First-principles data

With HSE06 hybrid DFT, we obtain for Al$_{2}$Ge$_{2}$Se$_{3}$S in #42 a theoretical E$_{g}$ of 0.00 eV.
Calculations on Ba$_{2}$TiNbO$_{6}$ in #225 (pressurized to 6 GPa) with HSE06 hybrid DFT yield a theoretical E$_{g}$ of 0.00 eV.
Calculations on ordered W$_{0.5}$Mo$_{0.5}$S$_{2}$ in #187 (uniaxial strain ε = -3% along [11$\bar{2}$0]) with r2SCAN+rVV10 yield an energy difference ΔE with respect to the unstrained lattice of 12.79 meV per atom and a uniaxial normal stress (compression negative) of -7.728 GPa.
Calculations on BaMg$_{2}$AgAu in #107 with DFT (PBEsol) yield a lowest ω$_{opt}$(Γ) (< 0 if imaginary) of 70.67 1/cm, an ab-plane electron-phonon resistivity at room temperature of 13.26 micro-ohm cm, a c-axis electron-phonon resistivity at room temperature of 17.21 micro-ohm cm, a dimensionless electron–phonon coupling λ$_{el}$-ph of 0.276 and an average distance an electron travels between collisions at room temperature of 11.50 nm.
With HSE06 hybrid DFT, we obtain for MgNi in #123 (remark: without LO-TO splitting) an ω$_{max}$(Γ) of 280 1/cm.
Calculations on Sr$_{2}$HfO$_{3}$F$_{2}$ in #129 with DFT (PBEsol) yield an atomic volume of 15.2 A^3/atom.
With DFT (PBEsol), we obtain for LiCuP2 in C2/m (remark: without LO-TO splitting) an ω$_{max}$(Γ) of 481 1/cm.
Calculations on Zr$_{2}$Al$_{3}$Ge in #25 with HSE12s yield an atomic volume of 18.0 A^3/atom.
Calculations on Ca$_{2}$Sn$_{3}$O$_{8}$ in #12 with HSE06 hybrid DFT yield an atomic volume of 13.8 A^3/atom.
Calculations on La$_{2}$AlGe in #38 with MS0 yield a formation energy from the elements of -0.70 eV per atom.
Calculations on MgCd$_{2}$Te$_{3}$ in #36 (uniaxial strain ε = -1.5% along [001]) with DFT (PBEsol) yield an energy difference ΔE with respect to the unstrained lattice of 1.175 meV per atom and a uniaxial normal stress (compression negative) of -0.735 GPa.
Calculations on NbCdCl4 in C2/m with DFT-LDA yield an atomic volume of 22.6 A^3/atom.
Calculations on ScAlO3 in Pmn21 with r2SCAN meta-GGA (remark: doubtful) yield an orientationally averaged effective hole mass (harmonic average) of 2.484 m_e.
With SCAN0, we obtain for Cs$_{2}$SiS$_{3}$ in #12 (uniaxial ε_[010] = -2.25%, ε$_{⊥}$ = 0) a theoretical direct band gap of 5.015 eV.
With DFT (PBEsol), we obtain for ordered Cd$_{0.75}$Zn$_{0.25}$Te in #156 a lowest ω$_{opt}$(Γ) (< 0 if imaginary) of 24.14 1/cm.
Calculations on Al2BP3 in I-4m2 (+4.5% shear strain between [001] and [110]) with GLLB-SC yield a theoretical direct band gap of 1.777 eV.
Calculations on Cu2ZnGeTe4 in I-42m (+1.5% uniaxial strain along [100], other dimensions held) with DFT (PBEsol) yield a lowest ω$_{opt}$(Γ) (< 0 if imaginary) of 52.64 1/cm.
With r2SCAN meta-GGA, we obtain for AcRhH$_{6}$ in #166 a theoretical direct band gap of 2.832 eV.
Calculations on alpha-ZnP2 in P43212 (-2.25% uniaxial strain along [001]) with r2SCAN+D3(BJ) yield a theoretical E$_{g}$ of 1.54 eV. In the lab, ZnP2 (P43212) shows a band gap of 2.22 eV (roughly, an indirect gap, at 4.2 K, by optical absorption, on a single crystal).
With DFT (PBEsol), we obtain for Ge$_{2}$ZrTiO$_{8}$ in #35 an atomic volume of 10.5 A^3/atom.
With DFT-LDA, we obtain for YLiO$_{2}$ in #166 (remark: without LO-TO splitting) an ω$_{max}$(Γ) of 818 1/cm.
Calculations on Sc3In2Al2N7 in R-3m (-1% biaxial strain in the (0001) plane) with HSE06 hybrid DFT yield a theoretical direct band gap of 2.234 eV, an energy difference ΔE with respect to the unstrained lattice of 3.633 meV per atom and an average of the two in-plane principal stresses (tension taken as positive) of -5.506 GPa.
Calculations on HfGeN2O in I4mm with LAK (remark: doubtful: it includes the strain energy of another functional's geometry) yield a formation energy from the elements of -1.38 eV per atom.
With PET-OMat-S (machine-learned potential), we obtain for Nb$_{3}$Rh in #225 a formation energy from the elements of -0.20 eV per atom.
Calculations on KGeBi in #160 with SG4 yield a formation energy from the elements of -0.14 eV per atom.
Calculations on Mo3PtS7Te in P3m1 with HSE06+D3(BJ) yield a formation energy from the elements of -0.62 eV per atom.
With r2SCAN meta-GGA, we obtain for V$_{6}$Pd$_{2}$CuAu in #38 an atomic volume of 13.8 A^3/atom.
With MACE-MPA-0 (machine-learned potential), we obtain for Ti3Ni2Zn3 in P-62m a Hill-averaged shear modulus G$_{H}$ of 45.08 GPa, a Hill-averaged Young's modulus of 119.6 GPa, an elastic stiffness constant C$_{11}$ of 180.1 GPa, an elastic stiffness constant C$_{12}$ of 87.23 GPa, an elastic stiffness constant C$_{13}$ of 92.07 GPa and an elastic stiffness constant C$_{33}$ of 141.4 GPa.
With GW (G₀W₀@r2SCAN), we obtain for silver cyanide in #160 a theoretical direct band gap of 6.213 eV.
With DD-r2SCANH, we obtain for KInSe$_{2}$ in #164 (at the lattice parameters of KScSe$_{2}$) a theoretical E$_{g}$ of 2.66 eV. In the lab, KInSe2 (C2/c) shows an optical gap of 2.71 eV (at an unstated temperature, from a Tauc plot of absorption, on a film).
Calculations on LaN in F-43m with r2SCAN-L yield a theoretical E$_{g}$ of 1.33 eV.
With rVV10, we obtain for ZrSnSSe$_{3}$ in #156 (pressurized to 1.5 GPa) an atomic volume of 24.9 A^3/atom.